Q: What does r2SCAN give for a neutral magnesium-on-ruthenium antisite in Mg3Ru3Ga2B (space group P-62m, #189) (supercell size: 27 atoms, reference: pure elements)?
A: The formation energy is 0.61 eV.

Task: estimate the PBEsol result for Cs2CdF4 (space group I4/mmm, #139).
Answer: electron effective mass 0.48 m_e

Experimentally, ZrCoBi (F-43m) has a longitudinal speed of sound of 4.613 km/s (polycrystal, 295 K, ultrasonic speeds of sound), a transverse speed of sound of 2.558 km/s (polycrystal, 295 K, ultrasonic speeds of sound) and a Debye temperature of 314 K (polycrystal, 295 K, from elastic constants, ultrasonic speeds of sound).
Task: estimate the PBEsol result for half-Heusler ZrCoBi.
Answer: longitudinal speed of sound in a polycrystal 4.691 km/s, transverse speed of sound in a polycrystal 2.601 km/s and elastic Debye temperature 321.6 K

Task: estimate the r2SCAN result for Sr2TaNbN2O4 (space group I4, #79).
Answer: electron effective mass 0.58 m_e

Q: What does PBEsol give for Mg3HfTi2N6 (space group C2/m, #12) (remark: doubtful)?
A: The electron effective mass is 0.39 m_e.

Task: estimate the r2SCAN result for hafnium incorporated on the yttrium sublattice (6-fold site) in Y3InN2 (space group P6_3/mmc, #194) (1 of 18 replaced) (remark: doubtful).
Answer: density of states within about 0.4 eV of the Fermi level 0.341 states/eV per atom

Q: What does r2SCAN give for tin incorporated on the vanadium sublattice in B2 VRu (1 of 16 replaced)?
A: The substitution energy is 0.33 eV.

Q: What does TASK give for nickel incorporated on the copper sublattice in Cu2CdSnSe3Te (space group Cm, #8) (25% Ni doping)?
A: The net spin moment of the cell is 1.042 μB and the largest spin moment on one atom is 0.970 μB.

Q: What does PBEsol give for the In3SnBi (110) surface (space group C2/m, #12) (slab thickness = 8.3 Å)?
A: The density of states within about 0.2 eV of the Fermi level is 0.408 states/eV per atom.

Task: estimate the HSE06 result for a neutral molybdenum vacancy defect in a sheet of CoTeMoO6 (periodic cell with 36 atoms) (remark: not the ground state; doubtful).
Answer: electron affinity 4.56 eV

Task: estimate the PBEsol+DMFT result for nickel incorporated on the cobalt sublattice (site 1 of 4) in CoCu (space group R3m, #160) (25% Ni doping).
Answer: largest lasting moment of a d shell in the paramagnet 1.051 μB and largest instantaneous moment of a d shell 1.691 μB

Q: What does r2SCAN give for Rb2TeBr2Cl2I2 (space group C2/m, #12)?
A: The formation energy is -1.27 eV/atom.

Q: What does OFR2 give for Hg2NbF6 (space group P-31m)?
A: The density of states within about 0.4 eV of the Fermi level is 0.093 states/eV per atom.

Task: estimate the MS-B86bl result for Sb substituting for Te in YAsTe (space group Pnma) (1 in 8).
Answer: calculated gap between filled and empty levels 0.000 eV

Task: estimate the r2SCAN result for lithium incorporated on the vanadium sublattice in A15 V3Pd (space group Pm-3n, #223) (1 of 24 replaced).
Answer: density of states within about 0.4 eV of the Fermi level 1.138 states/eV per atom

Task: estimate the PBEsol result for plutonium incorporated on the uranium sublattice in K2UO4 (space group I4/mmm, #139) (1 of 5 replaced).
Answer: net spin moment of the cell 2 μB